* B4N3P (Cm, no. 8): HSE06@PBE theoretical band gap 1.77 eV
* cubic BaSnO3 (Pm-3m, no. 221), substitutional Nb impurity at the Sn site, 1 out of 7: DFT-PBE (remark: doubtful: it includes the strain energy of another functional's geometry) substitution energy -4.94 eV
* (10-10)-oriented hexagonal GaP surface, film thickness 13.4 Å: HSE06@PBE electron affinity 3.60 eV; vs lab value: GaP (cubic, F-43m): electron affinity 4 eV
* (11-20)-oriented w-InN surface, film thickness 5.4 Å: DFT-r2SCAN ionization energy 5.31 eV
* GeSe (R3m, no. 160): rev-vdW-DF2 volume 23.9 Å³ per atom; vs lab value: GeSe (Pnma): volume 22.91 Å³/atom (diffraction)
* VW2N3 (Amm2, no. 38), neutral N vacancy (next to 4 V and 2 W), 30-site supercell, all Δμ = 0 relative to the elemental phases: PET-MAD-S 1.6 (machine-learned potential) formation energy 2.05 eV
* Ga4Al2As5N (Pm, no. 6), neutral As antisite on the Ga site (site 1 of 4), 24-site supercell, all Δμ = 0 relative to the elemental phases: DFT-PBEsol formation energy 1.47 eV
* (111)-oriented antifluorite Li2O surface, film thickness 13.4 Å: HSE06@PBE theoretical band gap 4.32 eV; vs lab value: bulk Li2O (Fm-3m): band gap 8.0 eV (single crystal)